intermetallic LaOs3Pb2 (space group P6/mmm, hexagonal) was studied in PET-OMat-S (machine-learned potential), where its shear modulus (Hill average) equals 38.45 GPa, its Young's modulus (Hill average) equals 105.7 GPa, its elastic constant C11 equals 176.5 GPa, its elastic constant C12 equals 103.2 GPa, its elastic constant C13 equals 120.4 GPa and its elastic constant C33 equals 236.0 GPa.
CoCu2SiTe4 (space group I-42m, tetragonal) was studied in PET-OMat-S (machine-learned potential) (remark: not the ground state), where its shear modulus (Hill average) equals 17.75 GPa, its Young's modulus (Hill average) equals 47.54 GPa, its elastic constant C11 equals 64.15 GPa, its elastic constant C12 equals 42.32 GPa, its elastic constant C13 equals 41.07 GPa and its elastic constant C33 equals 66.07 GPa.
Sn2CO6 (space group C2) was studied in DFT-LDA, where its shear modulus (Hill average) equals 18.74 GPa, its Young's modulus (Hill average) equals 50.31 GPa, its Poisson's ratio (Hill average) equals 0.342, its longitudinal speed of sound in a polycrystal equals 3.798 km/s and its transverse speed of sound in a polycrystal equals 1.860 km/s.
MgTl2As2 (magnesium thallium arsenide) (space group R-3m, rhombohedral) was studied in PET-MAD-S 1.6 (machine-learned potential), where its shear modulus (Hill average) equals 19.41 GPa, its Young's modulus (Hill average) equals 50.89 GPa, its elastic constant C11 equals 73.01 GPa, its elastic constant C12 equals 28.38 GPa, its elastic constant C13 equals 30.33 GPa and its elastic constant C33 equals 80.46 GPa.
Na6SbBi (space group P-6m2, hexagonal) was studied in PET-MAD-S 1.6 (machine-learned potential), where its shear modulus (Hill average) equals 10.48 GPa, its Young's modulus (Hill average) equals 26.72 GPa, its elastic constant C11 equals 42.58 GPa, its elastic constant C12 equals 15.75 GPa, its elastic constant C13 equals 5.43 GPa and its elastic constant C33 equals 41.17 GPa.
wurtzite cadmium telluride was studied in Stillinger-Weber (force field), where its shear modulus (Hill average) equals 19.95 GPa, its Young's modulus (Hill average) equals 51.77 GPa, its elastic constant C11 equals 70.59 GPa, its elastic constant C12 equals 30.36 GPa, its elastic constant C13 equals 26.97 GPa and its elastic constant C33 equals 73.98 GPa. As measured, CdTe (F-43m) has a shear modulus of 14 GPa (polycrystal, 298 K) and a Young's modulus of 38.4 GPa.
Within SevenNet-l3i5 (machine-learned potential), intermetallic Au2AgIn (space group P3m1, trigonal) is found to have a shear modulus (Hill average) of 5.24 GPa, a Young's modulus (Hill average) of 15.37 GPa, an elastic constant C11 of 75.81 GPa, an elastic constant C12 of 74.65 GPa, an elastic constant C13 of 79.50 GPa and an elastic constant C33 of 131.9 GPa.
AuAlSSe (space group Cc) was studied in PET-MAD-S 1.6+D3(BJ) (machine-learned potential), where its shear modulus (Hill average) equals 18.72 GPa, its Young's modulus (Hill average) equals 47.37 GPa, its Poisson's ratio (Hill average) equals 0.265, its longitudinal speed of sound in a polycrystal equals 3.063 km/s, its transverse speed of sound in a polycrystal equals 1.731 km/s and its elastic Debye temperature equals 203.8 K.
MnRuPtNi5 (space group Immm) was studied in PET-OMat-S (machine-learned potential), where its shear modulus (Hill average) equals 84.33 GPa, its Young's modulus (Hill average) equals 219.6 GPa, its Poisson's ratio (Hill average) equals 0.302, its longitudinal speed of sound in a polycrystal equals 5.205 km/s, its transverse speed of sound in a polycrystal equals 2.771 km/s and its elastic Debye temperature equals 400.6 K.
cadmium sulfide (CdS) (space group P63mc, hexagonal) (fixed CdSe cell) was studied in Stillinger-Weber (force field), where its shear modulus (Hill average) equals 36.07 GPa, its Young's modulus (Hill average) equals 85.23 GPa, its elastic constant C11 equals 94.62 GPa, its elastic constant C12 equals 21.68 GPa, its elastic constant C13 equals 17.57 GPa and its elastic constant C33 equals 98.62 GPa. Experiment gives unstrained CdS (P63mc) a C11 of 90.7 GPa. Experiment gives unstrained CdS (greenockite, P63mc) a C13 of 47.3 GPa (single crystal, 298 K). Experiment gives unstrained CdS (hexagonal, P63mc) a shear modulus of 15 GPa (polycrystal, 293 K), a Young's modulus of 42 GPa (polycrystal, 293 K) and a C33 of 93.8 GPa (single crystal, constant electric field). Experiment gives unstrained CdS (wurtzite, P63mc) a C12 of 53.3 GPa.
SnSiC2 (space group I-42d) was studied in DFT (PBE), where its shear modulus (Hill average) equals 126.5 GPa, its Young's modulus (Hill average) equals 302.3 GPa, its elastic constant C11 equals 283.2 GPa, its elastic constant C12 equals 103.1 GPa and its elastic constant C13 equals 110.2 GPa.
Within MACE-MPA-0 (machine-learned potential), Ba3In2O6 (barium indium oxide) (space group I4/mmm, tetragonal) is found to have a shear modulus (Hill average) of 34.56 GPa, a Young's modulus (Hill average) of 91.19 GPa, an elastic constant C11 of 121.5 GPa, an elastic constant C12 of 92.65 GPa, an elastic constant C13 of 49.15 GPa and an elastic constant C33 of 135.6 GPa.
Within MACE-MPA-0 (machine-learned potential), YAu2 (space group P6/mmm) (at 3 GPa) is found to have a shear modulus (Hill average) of 17.59 GPa, a Young's modulus (Hill average) of 50.08 GPa, an elastic constant C11 of 177.8 GPa, an elastic constant C12 of 161.6 GPa, an elastic constant C13 of 71.04 GPa and an elastic constant C33 of 109.3 GPa.
Within PET-MAD-S 1.6 (machine-learned potential), In2CS (space group R-3m, rhombohedral) is found to have a shear modulus (Hill average) of 57.77 GPa, a Young's modulus (Hill average) of 146.4 GPa, an elastic constant C11 of 195.6 GPa, an elastic constant C12 of 56.81 GPa, an elastic constant C13 of 56.84 GPa and an elastic constant C33 of 208.8 GPa.
inverse perovskite strontium lithium hydride (space group Pm-3m, cubic) was studied in DFT (PBEsol), where its shear modulus (Hill average) equals 49.65 GPa, its Young's modulus (Hill average) equals 109.6 GPa, its elastic constant C11 equals 116.1 GPa, its elastic constant C12 equals 11.10 GPa and its elastic constant C44 equals 47.85 GPa.
Within rigid-ion Morse (force field), BaSr2Ti3O9 (space group P-3m1) is found to have a shear modulus (Hill average) of 92.46 GPa, a Young's modulus (Hill average) of 234.1 GPa, an elastic constant C11 of 313.5 GPa, an elastic constant C12 of 104.8 GPa, an elastic constant C13 of 81.65 GPa and an elastic constant C33 of 334.9 GPa.
Within MACE-MPA-0 (machine-learned potential), ordered Zr0.5Hf0.5Si (space group Pmc21, orthorhombic) is found to have a shear modulus (Hill average) of 104.0 GPa and a Young's modulus (Hill average) of 254.9 GPa.
Within DFT (PBEsol), B1 barium sulfide is found to have a shear modulus (Hill average) of 26.95 GPa, a Young's modulus (Hill average) of 67.92 GPa, an elastic constant C11 of 107.2 GPa, an elastic constant C12 of 17.13 GPa and an elastic constant C44 of 18.86 GPa.
Within DFT (PBE), SnSi3O8 (space group C2) is found to have a shear modulus (Hill average) of 23.45 GPa and a Young's modulus (Hill average) of 41.73 GPa.
Within r2SCAN meta-GGA, α-cristobalite silica (space group P41212, tetragonal) is found to have a shear modulus (Hill average) of 42.41 GPa, a Young's modulus (Hill average) of 64.61 GPa, an elastic constant C11 of 57.21 GPa, an elastic constant C12 of 4.70 GPa, an elastic constant C13 of -9.06 GPa and an elastic constant C33 of 46.73 GPa. As measured, SiO2 (P41212) has a shear modulus of 39.1 GPa (low cristobalite), a Young's modulus of 65.2 GPa (single crystal, Brillouin scattering), a C11 of 59.4 GPa (single crystal, Brillouin scattering), a C12 of 3.8 GPa (Brillouin scattering), a C13 of -4.4 GPa (single crystal, Brillouin scattering) and a C33 of 42.4 GPa (Brillouin scattering).
CdZnAl4O8 (cadmium zinc aluminum oxide) (space group F-43m, cubic) was studied in MACE-MPA-0 (machine-learned potential), where its shear modulus (Hill average) equals 75.27 GPa, its Young's modulus (Hill average) equals 197.5 GPa, its elastic constant C11 equals 231.0 GPa, its elastic constant C12 equals 146.6 GPa, its elastic constant C44 equals 110.8 GPa and its Poisson's ratio (Hill average) equals 0.312.
Fe3SnGe (iron tin germanide) (space group R3m, rhombohedral) was studied in MACE-MPA-0 (machine-learned potential), where its shear modulus (Hill average) equals 42.98 GPa, its Young's modulus (Hill average) equals 110.8 GPa, its elastic constant C11 equals 172.2 GPa, its elastic constant C12 equals 84.53 GPa, its elastic constant C13 equals 32.12 GPa and its elastic constant C33 equals 154.2 GPa.
ordered AlP0.25As0.75 (space group Pmm2, orthorhombic) was studied in DFT (PBEsol), where its shear modulus (Hill average) equals 40.99 GPa, its Young's modulus (Hill average) equals 104.2 GPa, its Poisson's ratio (Hill average) equals 0.271, its Vickers hardness (empirical estimate) equals 6.190 GPa and its longitudinal speed of sound in a polycrystal equals 6.205 km/s.
ordered GaP0.5As0.5 (space group P-4m2, tetragonal) was studied in r2SCAN meta-GGA, where its shear modulus (Hill average) equals 52.57 GPa, its Young's modulus (Hill average) equals 129.4 GPa, its elastic constant C11 equals 159.3 GPa, its elastic constant C12 equals 25.58 GPa and its elastic constant C13 equals 55.17 GPa.